Computed values

TiNbSSe3 (P3m1, trigonal), at 3 GPa by PBE -> density of states within about 0.2 eV of the Fermi energy 0.492 states/eV per atom
CrMoSi2 (P2_1, monoclinic) by r²SCAN -> volume 13.2 Å3/atom
Sc5BN6 (P3m1) by PBEsol -> electron effective mass 0.41 m₀
wurtzite aluminum arsenide, on the lattice of GaAs by PBE+D4 -> bulk modulus 74 GPa; vs lab value: unstrained AlAs (F-43m): bulk modulus = 74 GPa (X-ray diffraction in a diamond anvil cell)
rutile zinc fluoride (P4_2/mnm, tetragonal), +2.4% biaxial strain in the (001) plane, other dimensions held by PBE (remark: doubtful) -> hole effective mass mh* harmonically averaged over directions 1.742 m₀
PtAl2 (platinum dialuminide) (I4/mmm, tetragonal), -3% biaxial strain in the (001) plane, other dimensions held by EAM (force field) (remark: without LO-TO splitting) -> highest optical phonon frequency at Γ 300 1/cm
SiC (silicon carbide) (P-6m2, hexagonal) by PBEsol -> density of states within about 0.2 eV of the Fermi energy 0.274 states/eV per atom, Fermi velocity averaged over the Fermi surface 11.11 10⁵ m/s
ordered AlP0.25Sb0.75 (Pmm2, orthorhombic) by PBE+D3 -> volume 27.2 Å3/atom
InAl6Sb7 (R3m) by PET-OMat-S (machine-learned potential) -> heat of formation -0.13 eV atom⁻¹
stannite-type CZTSe, +1.5% biaxial strain in the (100) plane by r²SCAN -> strain energy 2.221 meV per atom, mean in-plane normal stress in the tension-positive convention 1.028 GPa
NbTa2Te6 (Cm, monoclinic) by rev-vdW-DF2 -> density of states within about 0.2 eV of the Fermi energy 0.378 states/eV per atom
Cd3Zn2S3Se2 (R3m), -4.5% uniaxial strain along [1-100] by LDA -> hole effective mass mh* harmonically averaged over directions 0.245 m₀
Cd2Bi (P6/mmm) by PET-OMAD-S (machine-learned potential) -> volume 24.9 Å3/atom
ZnCu3NiCo3 (P-6m2, hexagonal), at 8 GPa by PBEsol -> (V − V0)/V0 -3.709 %
TiW3S2Se6 (Pm, monoclinic) by PET-OMat-S (machine-learned potential) (remark: doubtful: it includes the strain energy of another functional's geometry) -> heat of formation -0.68 eV atom⁻¹
1T-HfS2 (P-3m1) by LDA (VWN) -> hole effective mass mh* harmonically averaged over directions 0.615 m₀
V4KO9 (Pmn2_1, orthorhombic) by PBE+U -> lattice constant a 3.820 Å, cell length b 6.367 Å, cell parameter along the c axis 14.55 Å
Pb2SnCGe2 (P3m1, trigonal) by r2SCAN+rVV10 (remark: doubtful: it includes the strain energy of another functional's geometry) -> heat of formation 0.77 eV atom⁻¹
ordered Mg0.25Cd0.5Zn0.25S (P3m1, trigonal), -2.4% uniaxial strain along [11-20] by PBE -> theoretical lowest direct band-gap energy E_dir 1.567 eV
Mn8CN (Fm-3m, cubic) by MACE-MPA-0 (machine-learned potential) -> bulk modulus 145 GPa
GeSi3C4 (P3m1), -0.75% uniaxial strain along [0001] by GLLB-SC -> theoretical band gap 3.36 eV
CoRhRu2 (P2/m, monoclinic) by MACE-MPA-0 (machine-learned potential) -> bulk modulus 271 GPa
MnZnSSe (Cm) by PBEsol -> magnetization M 0.00 μB per atom
AlCuMn2 (Pmmm, orthorhombic) by LDA -> density of states within about 0.2 eV of the Fermi energy 0.940 states/eV per atom, Fermi velocity averaged over the Fermi surface 2.597 10⁵ m/s, degree of spin polarisation around EF 15.38 %, largest atomic spin magnetic moment 2.204 μB